Calculated properties

SnAgZr (space group P6₃mc)
functional: LAK
average volume per atom: 21.9 Å³/atom

hexagonal CdSe, biaxial ε_∥ = -0.5%, (101̄0) plane
functional: PBEsol+D3(BJ)
average volume per atom: 27.3 Å³/atom
lab value: unstrained CdSe (P63mc): volume = 28.05 Å³/atom (diffraction)

In₆As₅N (space group P31m), biaxial ε_∥ = -1%, (101̄0) plane
functional: r2SCAN
average volume per atom: 25.5 Å³/atom

Al₂InBN₄ (space group P4̄2m), biaxial ε_∥ = +3%, (001) plane
functional: CHGNet 0.3.0 (machine-learned potential)
average volume per atom: 10.6 Å³/atom

La₂CaSbN (space group P4/mmm)
functional: r2SCAN
average volume per atom: 25.2 Å³/atom

VTa₅ (space group P4/mmm), -1.5% [110] uniaxial strain
functional: PBEsol
average volume per atom: 16.8 Å³/atom

Al₂Ga₂PAs₃ (space group Fmm2)
functional: r2SCAN+D4
average volume per atom: 21.9 Å³/atom

1T-PdSe₂, -2% [0001] uniaxial strain
functional: rev-vdW-DF2
average volume per atom: 20.3 Å³/atom
lab value: unstrained PdSe2 (Pbca): volume = 21.20 Å³/atom (diffraction)

zinc-blende GaAs (space group F4̄3m), biaxial ε_∥ = +2%, (110) plane
functional: GFN1-xTB (tight binding)
average volume per atom: 24.8 Å³/atom
lab value: unstrained GaAs (F-43m): volume = 22.59 Å³/atom (diffraction)

TiCuZnAl (space group F-43m)
functional: r2SCAN+SOC
average volume per atom: 14.0 Å³/atom

MgHg3SeTe3 (space group R3m), +1.6% biaxial strain in the (0001) plane
functional: PBEsol
average volume per atom: 33.4 Å³/atom

Co3InN (space group Pm-3m)
functional: HSE06
average volume per atom: 11.1 Å³/atom

Zr₂TiSi₂ (space group P4/mbm)
functional: PET-MAD-S 1.6 (machine-learned potential)
average volume per atom: 17.7 Å³/atom

WGeSi (space group I4mm)
functional: r2SCAN
average volume per atom: 14.2 Å³/atom

Pt3Pd3Ag3In2Ga (space group Cmm2)
functional: PET-MAD-S 1.6 (machine-learned potential)
average volume per atom: 16.4 Å³/atom

Zn₃Cd₂S₃Se₂ (space group R3m)
functional: HSE06
average volume per atom: 23.3 Å³/atom